chalcopyrite cadmium silicon phosphide by revTPSS -> a-axis lattice constant 5.703 Å, cell length c 10.429 Å; vs experiment: a = 5.678, c = 10.431 Å (chalcopyrite, 298 K)
L21-AlTiNi2 by LAK -> a-axis lattice constant 5.927 Å; vs experiment: a = 5.87 Å
Na2W2O7 [Cmce] by PBE+U -> a-axis lattice constant 7.298 Å, unit-cell edge length b 12.124 Å, cell length c 15.084 Å; vs experiment: a = 7.216, b = 11.899, c = 14.716 Å (diffraction, on the paper's own axes)
forsterite (magnesium orthosilicate) by HSEsol -> a-axis lattice constant 10.118 Å, unit-cell edge length b 5.935 Å, cell length c 4.726 Å; vs experiment: a = 10.192, b = 5.978, c = 4.752 Å (diffraction, on the paper's own axes)
α-cadmium arsenide [I41/acd, no. 142] by r²SCAN+D3 -> a-axis lattice constant 12.635 Å, cell length c 25.485 Å; vs experiment: a = 12.67, c = 25.48 Å (α, body-centered tetragonal, single crystal, X-ray Weissenberg photographs)
potassium nonahydridorhenate [P-62m, no. 189] by r²SCAN+D4 -> a-axis lattice constant 9.452 Å, cell length c 5.472 Å; vs experiment: a = 9.607, c = 5.508 Å (hexagonal)
CrP4 [C2/c] by revTPSS -> a-axis lattice constant 5.167 Å, unit-cell edge length b 10.691 Å, cell length c 5.632 Å, lattice angle β 110.26 °; vs experiment: a = 5.192, b = 10.761, c = 5.77 Å (powder X-ray diffraction, on the paper's own axes)
CeNaP2Se6 [P21/c, no. 14] by r²SCAN0 -> a-axis lattice constant 12.414 Å, unit-cell edge length b 7.750 Å, cell length c 11.764 Å, lattice angle β 112.81 °